DFT results

Crystal; Space group; System; Functional; Remark; Result; observed
gadolinium sodium sulfide GdNaS₂; No. 166; -; DFT (PBEsol); -; total magnetic moment per atom 1.75 μ_B/atom; saturation moment per atom = 1.8 μB (powder, 0.5 K, SQUID magnetometry)
magnesium copper scandium sulfide Mg₂CuScS₄; No. 121; -; DFT (PBEsol); -; theoretical energy gap 1.96 eV; -
Y₄S₃O₄; No. 38; -; SCAN; doubtful: it includes the strain energy of another functional's geometry; ΔEf -3.25 eV atom⁻¹; -
Ti-Mn-Co-Ga compound TiMnCoGa; No. 216; -1.6% (001) biaxial strain; r2SCAN meta-GGA; doubtful; "near-Fermi-level density of states (DOS, window half-width ≈ 0.2 eV) 0.856 states/eV per atom; mean Fermi velocity ⟨vF⟩ 2.188 10⁵ m/s; degree of spin polarisation around EF -35.66 %; largest single-site spin moment (m_max) 3.436 Bohr magnetons; energy relative to the unstrained structure 1.912 meV atom⁻¹; average in-plane normal stress (+ tensile, − compressive) -1.154 GPa"; -
Ba2Cu2Cd2Te5; P1; at 0.5 GPa; r2SCAN meta-GGA; -; reciprocal of the direction-averaged inverse hole effective mass 0.416 m_e; -
vacancy-ordered double perovskite rubidium hexachloroplatinate; No. 225; +0.5% (001) biaxial strain; r2SCAN meta-GGA; -; static k value 5.7; -
Co-Ta-Al compound Co₂TaAl; No. 123; -; r2SCAN meta-GGA; -; compression modulus 218 GPa; -
Ti₃SbO₂; No. 164; under an applied pressure of 9 GPa; LDA+U; -; near-Fermi-level density of states (DOS, window half-width ≈ 0.2 eV) 0.772 states/eV per atom; -
Mn-Al-Sn compound MnAl₂Sn; No. 194; -; r2SCAN meta-GGA; -; theoretical energy gap 0.00 eV; -
ordered Al₀.₅Ga₀.₅; No. 63; -; SG4; doubtful; "near-Fermi-level density of states (DOS, window half-width ≈ 0.2 eV) 0.527 states/eV per atom; mean Fermi velocity ⟨vF⟩ 10.58 10⁵ m/s"; -
Fe-Ru-Ag compound Fe₂Ru₉Ag; No. 123; -; r2SCAN meta-GGA; doubtful; "volumetric mass density 11.42 g/cm3; average distance from each atom to its closest neighbor 2.639 Å; a-axis lattice constant 3.801 Å; lattice constant c 11.37 Å; mean distance d_avg of the 12 nearest atoms from the Ag site 2.738 Å"; -
Ba-Sr-Au-In compound Ba₂SrAu₃In₉; No. 42; -; r2SCAN+D3(BJ); -; near-Fermi-level density of states (DOS, window half-width ≈ 0.4 eV) 0.394 states/eV per atom; -